- L12 Rh₃Ta in #221: MACE-MPA-0 (machine-learned potential) shear modulus (Hill average) 151.0 GPa, Young's modulus (Hill average) 384.6 GPa, elastic constant C11 442.1 GPa, elastic constant C12 203.2 GPa, elastic constant C44 176.7 GPa, Poisson's ratio (Hill average) 0.273
- cubic diamond (carbon), at 8 GPa: PBE shear modulus (Hill average) 534.5 GPa, Young's modulus (Hill average) 1159 GPa, elastic constant C11 1093 GPa, elastic constant C12 149.6 GPa, elastic constant C44 581.3 GPa [experimental value: C (diamond, Fd-3m) at ambient pressure: shear modulus = 535 GPa (isotropic average), Young's modulus = 1200 GPa (approximate value), C11 = 1070 GPa (single crystal), C12 = 125 GPa (300 K), C44 = 550 GPa]
- potassium aluminium tetrafluoride (KAlF₄) in #119: PET-MAD-S 1.6 (machine-learned potential) shear modulus (Hill average) 11.09 GPa, Young's modulus (Hill average) 29.22 GPa, elastic constant C11 49.04 GPa, elastic constant C12 25.79 GPa, elastic constant C13 15.16 GPa, elastic constant C33 35.87 GPa
- wurtzite mercury(II) telluride in #186, same cell size and shape as CdTe: MACE-MPA-0 (machine-learned potential) shear modulus (Hill average) 12.94 GPa, Young's modulus (Hill average) 34.62 GPa, elastic constant C11 56.40 GPa, elastic constant C12 31.23 GPa, elastic constant C13 22.52 GPa, elastic constant C33 55.99 GPa [experimental value: unstrained HgTe (F-43m): shear modulus = 14.7 GPa, Young's modulus = 39.4 GPa (290 K, Hill average from single-crystal stiffnesses)]
- WZrC₂ in #187: PET-OMat-S (machine-learned potential) shear modulus (Hill average) 125.3 GPa, Young's modulus (Hill average) 324.0 GPa, elastic constant C11 456.3 GPa, elastic constant C12 146.0 GPa, elastic constant C13 129.7 GPa, elastic constant C33 652.9 GPa
- α-elemental iron: SevenNet-l3i5 (machine-learned potential) shear modulus (Hill average) 56.67 GPa, Young's modulus (Hill average) 143.7 GPa, elastic constant C11 134.7 GPa, elastic constant C12 87.27 GPa, elastic constant C44 100.2 GPa, Poisson's ratio (Hill average) 0.268 [experimental value: shear modulus = 84 GPa (α, bcc), Young's modulus = 210 GPa (welded), C11 = 234 GPa (single crystal, 300 K), C12 = 136 GPa (bcc, single crystal, 300 K, adiabatic), C44 = 116 GPa (α, 298 K), Poisson's ratio = 0.28 (α, bcc)]
- GeSn₃O₈ in #12: rigid-ion Morse (force field) shear modulus (Hill average) 126.0 GPa, Young's modulus (Hill average) 319.2 GPa, Poisson's ratio (Hill average) 0.267, longitudinal speed of sound in a polycrystal 7.620 km/s, transverse speed of sound in a polycrystal 4.294 km/s, elastic Debye temperature 634.2 K
- Cs3Sr in Pm-3m: MACE-MPA-0 (machine-learned potential) shear modulus (Hill average) 1.75 GPa, Young's modulus (Hill average) 4.46 GPa, elastic constant C11 4.72 GPa, elastic constant C12 2.58 GPa, elastic constant C44 2.44 GPa, Poisson's ratio (Hill average) 0.274